Calculated properties

Compound, Symmetry, Case, measured, Method, Remark, Result
tetragonal Tl₂VSCl₅, No. 107, -, -, rMS-RPBEl, doubtful, directionally averaged hole effective mass (harmonic mean) 2.484 mₑ
monoclinic Ag₂SiS₃, No. 14, +3% [010] uniaxial strain, -, HSE, -, calculated bandgap 2.54 eV
hexagonal NbCu₂Al, No. 194, -, -, PET-OMat-S (machine-learned potential), -, bulk modulus K 148 GPa
hexagonal Ru₃GaGe₂, No. 191, "P6/mmm-ordered, unlike-pair fraction 60%", -, DFT-LDA, -, DOS within ~0.4 eV of EF 1.052 states/eV per atom
orthorhombic Ta₂W₆NbCo, No. 38, -, -, r²SCAN, -, crystal density 16.73 g cm⁻³; average nearest-neighbour interatomic distance 2.717 Å; a 3.190 Å; unit-cell edge length b 4.483 Å; lattice parameter c 22.44 Å; average Co-site bond length (8 nearest neighbors) 2.721 Å
trigonal Ga₂AlN₂Sb, No. 156, -, -, GGA-PBEsol, -, DOS within ~0.2 eV of EF 0.208 states/eV per atom
PbTi2SnO6, Amm2, -1.5% uniaxial strain along [100], -, mBJ, -, calculated Eg^dir 1.929 eV
RuIn3, P42/mnm, "+1.5% biaxial strain in the (110) plane, other dimensions held", -, r²SCAN, -, strain energy per atom 6.412 meV atom⁻¹; average in-plane stress (tensile positive) 3.019 GPa
orthorhombic AlMnSb₂O₈, No. 65, -, -, PET-OMat-S (machine-learned potential), -, VRH shear modulus G 83.37 GPa; aggregate Young's modulus Y (VRH) 213.2 GPa; Poisson's ratio νH in the Hill approximation 0.279; aggregate compressional wave velocity VP 6.961 km/s; transverse elastic wave velocity in the polycrystal 3.856 km/s; θD from the mean sound velocity 571.8 K
gamma-molybdenum monocarbide, -, +1.5% (0001) biaxial strain, -, PET-OMAD-S (machine-learned potential), -, average volume per atom 10.4 Å³/atom
monoclinic SrTaH₇, No. 11, -, -, GGA-PBEsol, -, average volume per atom 9.5 Å³/atom
SiC, P-4m2, -, "SiC (4H, P63mc): band gap = 3.26 eV (below 5 K)", LAK, -, calculated bandgap 0.00 eV
monoclinic HfNbGaC, No. 6, -, -, r²SCAN, -, crystal density 9.650 g cm⁻³; average nearest-neighbour interatomic distance 2.365 Å; a 5.510 Å; unit-cell edge length b 3.181 Å; lattice parameter c 7.178 Å; conventional-cell β 105.0 deg
monoclinic Cd₃SbCl₃, No. 6, -, -, r2SCAN+D4, -, enthalpy of formation -0.86 eV atom⁻¹
bcc chromium metal, -, +0.5% (001) biaxial strain, unstrained Cr (Im-3m): volume = 11.99 Å³/atom (diffraction), OFR2, -, average volume per atom 11.1 Å³/atom
trigonal Mo₃Co₄Sn₂, No. 164, "[11̄00], [0001] shear strain component = +1.12%", -, WC, -, total magnetic moment per atom 0.66 μ_B/atom
trigonal Mn₂FeNi₉, No. 164, -, -, r²SCAN, -, average volume per atom 11.1 Å³/atom
tetragonal YNiO₂, No. 123, constrained to the LaNiO₂ lattice, -, GGA-PBEsol, doubtful, total magnetic moment per atom 0.05 μ_B/atom
rhombohedral CaYSe₂, No. 166, +4.5% (0001) biaxial strain, -, LAK, -, DOS within ~0.2 eV of EF 0.461 states/eV per atom; mean carrier speed at the Fermi energy 5.276 10⁵ m/s; strain energy per atom 33.96 meV atom⁻¹; average in-plane stress (tensile positive) 4.342 GPa
rhombohedral Sc₂Ru₃Co, No. 166, -, -, PBEsol+SOC, -, total magnetic moment per atom 0.08 μ_B/atom
WMnFeGa, F-43m, -, -, r²SCAN, -, DOS within ~0.4 eV of EF 0.207 states/eV per atom
trigonal AuCuIn₂Sb₄, No. 156, -, -, PET-MAD-S 1.6 (machine-learned potential), -, elastic modulus C44 13.46 GPa; Poisson's ratio νH in the Hill approximation 0.385; aggregate compressional wave velocity VP 3.123 km/s; transverse elastic wave velocity in the polycrystal 1.349 km/s; θD from the mean sound velocity 154.8 K
V5Mn4Cu, P4/mmm, -, -, MACE-MPA-0 (machine-learned potential), -, enthalpy of formation -0.20 eV atom⁻¹
rhombohedral GeBiSe₃, No. 148, constrained to the SiBiSe₃ lattice, -, rev-vdW-DF2, doubtful: two programs disagree under rev-vdW-DF2, calculated bandgap 0.21 eV
monoclinic phosphorus pentachloride, No. 14, -, -, DFT-LDA, doubtful, directionally averaged hole effective mass (harmonic mean) 9.131 mₑ
tetragonal V₅CuFe₄, No. 123, -, -, rVV10, -, elastic modulus C13 185.7 GPa; elastic modulus C33 251.6 GPa; elastic modulus C44 84.21 GPa; maximum atom-resolved spin moment 0.856 Bohr magnetons; spin-orbit-induced magnetic anisotropy energy (positive for an easy axis) 0.004 meV atom⁻¹; E_MCA/V (easy axis positive) 0.048 MJ/m³
stannite CuMn₂InSe₄, -, "uniaxially strained by +1% along [110], zero transverse strain", -, GGA-PBEsol, -, calculated bandgap 0.77 eV
Pd2GaPb3, Fmm2, -, -, GGA-PBEsol, -, wavenumber of the lowest-lying optical phonon at the Brillouin zone centre (negative if imaginary) 44.04 1/cm
orthorhombic Rb₂PdF₃Cl, No. 38, constrained to the K₂PdF₃Cl lattice, -, TASK, -, calculated Eg^dir 2.143 eV
rhombohedral TaIr₃, No. 166, -, TaIr3 (Pm-3m): volume = 14.70 Å³/atom (diffraction), MACE-MPA-0 (machine-learned potential), -, average volume per atom 15.1 Å³/atom
orthorhombic BaScCuSe₃, No. 63, "uniaxially strained by +3% along [100], zero transverse strain", -, SevenNet-l3i5 (machine-learned potential), -, strain energy per atom 6.144 meV atom⁻¹; stress along the uniaxial loading direction (positive for tension) 2.611 GPa
monoclinic Ba₃In₂Bi₄, No. 12, -, -, PET-OMAD-S (machine-learned potential), -, average volume per atom 37.3 Å³/atom